Computed values

ScTiGe (space group P4/nmm) by PBEsol → modulus of rigidity 53 GPa, Young's modulus 137 GPa
M'-yttrium orthotantalate by PBE0 → DFT-PBE0 energy gap Eg 6.48 eV [expt.: band gap 5.1 eV (powder, absorption edge and luminescence excitation)]
YSiTe3 (space group R-3), interstitial H by r2SCAN+rVV10, against HSE06's band edges → defect donor level below the conduction band edge 0.68 eV, acceptor level position above Ev 0.92 eV, min(ET − EV, EC − ET) for the deepest defect level 0.68 eV, formation energy of H_i⁺ at the VBM 0.76 eV
ZnHfN2 (space group P3m1) by a calculation of effective masses (r2SCAN on HSE06's structure, without spin-orbit coupling) → separation ΔE between the top valence band and the next lower band at the hole band edge 0.00 eV
ThP2 (space group Pnma) by r2SCAN → formation energy -1.24 eV atom⁻¹
BeSiO3 (space group Ibam) by PBE0 → volume 10.6 A^3/atom
Hf2ZrC2N (space group P4/nmm) by r2SCAN → magnetization M 0.00 μB per atom
(10-10)-oriented NiIrGa3 surface (space group P3m1), spin-paired calculation by r2SCAN+rVV10 → surface energy per unit area 1.53 J m⁻²
CuGaSiTe4 (space group I-4) by r2SCAN+rVV10 → K0 39 GPa
MgGeS2 (space group R-3m) by HSE06 with spin-orbit coupling → calculated band-gap energy 1.59 eV
GdSc15O24 (space group C2) by HSE06 → calculated band-gap energy 5.65 eV
Ni10Co5O16 (space group C2) by r2SCAN+U → density 6.32 g/cm³, energy above the convex hull of competing phases 81 meV per atom
(0001)-oriented LiMgB15C3N12 surface (space group P-3) by r2SCAN → ionisation energy 2.35 eV
ZnAl (space group P63/mmc) by r2SCAN → volume 15.2 A^3/atom
NbS3-I (space group P-1) by r2SCAN+rVV10 → density 4.09 g/cm³, energy above the convex hull of competing phases 21 meV per atom, crystal binding energy relative to isolated atoms 4.95 eV atom⁻¹ [expt.: density 4.143 g/cm³ (distorted ZrSe3 type)]
eulytine (bismuth orthosilicate) by r2SCAN → volume 14.4 A^3/atom [expt.: volume 14.38 Å³/atom (diffraction)]
CaMn(BO3)2 (space group R-3c) by r2SCAN → K0 138 GPa
KIn2VN4 (space group P3121) by HSE06 → calculated band-gap energy 2.47 eV
Ba3La2Bi3 (space group P63/mcm) by r2SCAN+rVV10 → formation energy -1.03 eV atom⁻¹
Eu2BiO (space group I4/mcm) by r2SCAN+rVV10 → formation energy -2.09 eV atom⁻¹
NaLaYAl7C7 (space group P3m1) by r2SCAN → modulus of rigidity 87 GPa, Young's modulus 211 GPa
LiMgZn2GaO5 (space group P21), ion: Mn2+, site: Mg by r2SCAN+U, scaled to measurement → r2SCAN+U-derived photon energy of Mn(II) emission 2.41 eV
LiHoO2 (space group P21/c) by HSE06 (remark: 4f levels left out) → calculated direct gap Eg^dir 5.71 eV
Ag2SeS (space group I-42d) by r2SCAN → magnetization M 0.00 μB per atom